Simulation summary

Experimentally, SrSi2 (P4132) has a smallest direct gap of 0.04 eV (polycrystal, interband onset in infrared optical conductivity). HSE06 predicts that orthorhombic SrSi2 (Pnma, no. 62) has a calculated Eg (direct) of 1.20 eV.

r2SCAN+rVV10 gives monoclinic Tl2MoO4 (C2, no. 5) a calculated Eg (direct) of 3.40 eV.

Experimentally, Al0.5In0.5N (alloy, wurtzite, P63mc) has an optical gap of 2.56 eV (film, sputtered on sapphire, degenerate n-type 10^20-10^21 cm-3, Burstein-Moss shifted). HSE06 gives orthorhombic InAlN2 (Pmc2_1, no. 26) a calculated Eg (direct) of 2.54 eV.

Measurements on ZnGeAs2 (I-42d) find a band gap of 1.15 eV and a band gap of 1.16 eV (thermal gap, extrapolated to 0 K, conductivity). HSE06 predicts that chalcopyrite ZnGeAs2 (I-42d, no. 122) has a calculated Eg (direct) of 1.03 eV and a calculated electronic band gap Eg with SOC included of 0.94 eV.

HSE06 gives monoclinic SnTaO3 (C2, no. 5) a calculated Eg (direct) of 0.10 eV and a calculated electronic band gap Eg with SOC included of 0.00 eV.

HSE06 predicts that trigonal Li3LaAs2 (P-3m1, no. 164) has a calculated Eg (direct) of 1.36 eV.

HSE06 predicts that monoclinic HfZrO4 (P2_1/c, no. 14) has a calculated Eg (direct) of 5.42 eV, a calculated electronic band gap Eg with SOC included of 5.41 eV, a mass per unit volume of 7.29 g/cm³ and a signed distance to the hull of all other phases (positive above) of 42 meV/atom.

HSE06 gives rhombohedral Sc3IrO6 (R-3, no. 148) a calculated Eg (direct) of 3.88 eV, a calculated electronic band gap Eg with SOC included of 3.70 eV, a mass per unit volume of 6.03 g/cm³ and a signed distance to the hull of all other phases (positive above) of 33 meV/atom.

HSE06 predicts that ZnCoF6 (R-3) has a calculated Eg (direct) of 2.53 eV, a mass per unit volume of 3.76 g/cm³ and a signed distance to the hull of all other phases (positive above) of 61 meV/atom.

HSE06 predicts that Mg2TeO5 (C2/c) has a calculated Eg (direct) of 4.69 eV, a calculated electronic band gap Eg with SOC included of 4.54 eV, a mass per unit volume of 4.81 g/cm³ and a signed distance to the hull of all other phases (positive above) of 10 meV/atom.

HSE06 predicts that tetragonal Ag2MgSiSe4 (I-42m, no. 121) has a calculated Eg (direct) of 1.83 eV and a calculated electronic band gap Eg with SOC included of 1.75 eV.

r2SCAN+rVV10 predicts that orthorhombic RbAuSe (Cmcm, no. 63) has a calculated Eg (direct) of 2.41 eV.

HSE06 predicts that tetragonal MgZnSnO4 (P4_122, no. 91) has a calculated Eg (direct) of 4.22 eV, a calculated electronic band gap Eg with SOC included of 4.03 eV, a mass per unit volume of 5.63 g/cm³ and a signed distance to the hull of all other phases (positive above) of -18 meV/atom.

HSE06 gives Sr5Ga2As6 (Pbam) a calculated Eg (direct) of 0.53 eV and a calculated electronic band gap Eg with SOC included of 0.52 eV.

Measurements on CuNbO3 (C2/m) find a smallest direct gap of 2.09 eV (powder, diffuse reflectance) and a band gap of 2.0 eV (monoclinic). HSE06 gives monoclinic CuNbO3 (C2/m, no. 12) a calculated Eg (direct) of 2.43 eV, a calculated electronic band gap Eg with SOC included of 2.36 eV, a mass per unit volume of 4.83 g/cm³ and a signed distance to the hull of all other phases (positive above) of 12 meV/atom.

HSE06 gives trigonal Mg4CdSe5 (P3m1, no. 156) a calculated Eg (direct) of 2.58 eV.

HSE06 predicts that tetragonal TaNb2O6 (P4_2/mnm, no. 136) has a calculated Eg (direct) of 0.75 eV, a mass per unit volume of 7.21 g/cm³ and a signed distance to the hull of all other phases (positive above) of 49 meV/atom.

In experiments on HfS2 (P-3m1), the band gap is 2.02 eV (300 K, transmittance and thermoreflectance). HSE06 gives 1T-HfS2 (P-3m1, no. 164) a calculated Eg (direct) of 2.82 eV and a calculated electronic band gap Eg with SOC included of 1.84 eV.

Measurements on TmNiSb (F-43m) find a band gap of 0.26 eV (polycrystal, 97% dense, Arrhenius fit of the intrinsic resistivity above 750 K). HSE06 gives half-Heusler TmNiSb (remark: 4f levels left out) a calculated Eg (direct) of 1.52 eV and a calculated electronic band gap Eg with SOC included of 0.39 eV.

HSE06 predicts that SrCa2CdO4 (Cmmm) has a calculated Eg (direct) of 4.65 eV and a calculated electronic band gap Eg with SOC included of 4.09 eV.

HSE06 predicts that orthorhombic Rb2TiP2 (Ibam, no. 72) has a calculated Eg (direct) of 1.07 eV.

r2SCAN+U gives CrUO4 (Pbcn) a calculated Eg (direct) of 2.02 eV.

HSE06 gives monoclinic Sr2BeO3 (C2/c, no. 15) a calculated Eg (direct) of 5.33 eV.

HSE06 gives rhombohedral KCrO2 (R-3m, no. 166) a calculated Eg (direct) of 4.92 eV.